Computed values

1. CaSc2Se4 (Pnma): HSE06 calculated electronic band gap 1.75 eV
2. hexagonal Ba2Sb (P6_3/mmc, no. 194): HSE06 calculated electronic band gap 0.00 eV
3. BaCa4Te5 (I4/m): r2SCAN+rVV10 calculated electronic band gap 1.88 eV
4. monoclinic RuTb2Ge2 (C2/m, no. 12): r2SCAN (remark: 4f levels left out) calculated electronic band gap 0.00 eV
5. monoclinic TiZrZn2N4 (Pc, no. 7): HSE06+D3 calculated electronic band gap 2.68 eV
6. chalcopyrite AlCuS2: HSE06 calculated electronic band gap 3.16 eV [observed: band gap = 3.55 eV (as the free exciton's energy, at 10 or 77 K, by photoluminescence, on a single crystal)]
7. layered antiperovskite Li7O2Br3 (I4/mmm, no. 139): r2SCAN calculated electronic band gap 5.28 eV
8. LiSiBO4 (R3): DD-r2SCANH calculated electronic band gap 10.53 eV
9. rhombohedral LaOF: DD-r2SCANH with spin-orbit coupling calculated electronic band gap 7.20 eV
10. monoclinic CuYSe2 (C2/m, no. 12): HSE06 calculated electronic band gap 1.97 eV
11. HfNBr (Pmmn): HSE06 calculated electronic band gap 3.23 eV
12. tetragonal WAlGaO6 (P-42_1m, no. 113): HSE06 calculated electronic band gap 2.88 eV
13. tetragonal YSb2O4Cl (P4/mmm, no. 123): HSE06 calculated electronic band gap 1.72 eV
14. hexagonal ScTlS2 (P6_3/mmc, no. 194): HSE06 calculated electronic band gap 1.44 eV [observed: band gap = 1.51 eV (optical)]
15. monoclinic CsSbO2 (C2/c, no. 15): HSE06 calculated electronic band gap 3.46 eV
16. trigonal PbLi2Cl6 (P312, no. 149): r2SCAN+rVV10 calculated electronic band gap 1.48 eV
17. tetragonal Li4AsCl (I4_1/amd, no. 141): HSE06 calculated electronic band gap 2.60 eV
18. α-cristobalite SiO2 (P4_12_12, no. 92): HSE06 calculated electronic band gap 7.63 eV [observed: SiO2 (amorphous, fused silica): band gap = 9.0 eV (298 K)]
19. tetragonal CuKH2 (I-42d, no. 122): HSE06 calculated electronic band gap 3.42 eV
20. rhombohedral K2SiTeO6 (R3, no. 146): HSE06 calculated electronic band gap 5.07 eV
21. hexagonal Al12CaO19 (P6_3/mmc, no. 194): DD-r2SCANH calculated electronic band gap 8.33 eV
22. TlCl3 (P-62c): HSE06 calculated electronic band gap 2.57 eV
23. tetragonal PdK2P2 (I4_1/amd, no. 141): HSE06 calculated electronic band gap 1.30 eV
24. ramsdellite TiO2: HSE06 calculated electronic band gap 4.14 eV [observed: TiO2 (phase not stated): band gap = 3.2 eV (pure)]
25. kesterite ZnCu2GeS4 (I-4, no. 82): HSE06+D3 calculated electronic band gap 2.16 eV [observed: band gap = 2.25 eV (single crystal, spectroscopic ellipsometry at room temperature)]
26. monoclinic TiCaB2O6 (C2/c, no. 15): r2SCAN calculated electronic band gap 3.47 eV
27. monoclinic InScCu2O4 (P2/m, no. 10): HSE06 calculated electronic band gap 2.72 eV
28. LaB3O6 (Pca21): HSE06 calculated electronic band gap 7.36 eV
29. pre-perovskite TiPbO3 (I4/m, no. 87): HSE06 calculated electronic band gap 3.45 eV
30. tetragonal Sn2TeO7 (I-42d, no. 122): r2SCAN+rVV10 calculated electronic band gap 1.26 eV
31. ZrNbC2 (R-3m): r2SCAN calculated electronic band gap 0.00 eV
32. orthorhombic Tl3SbTeSe2 (P2_12_12_1, no. 19): HSE06+D3 calculated electronic band gap 1.23 eV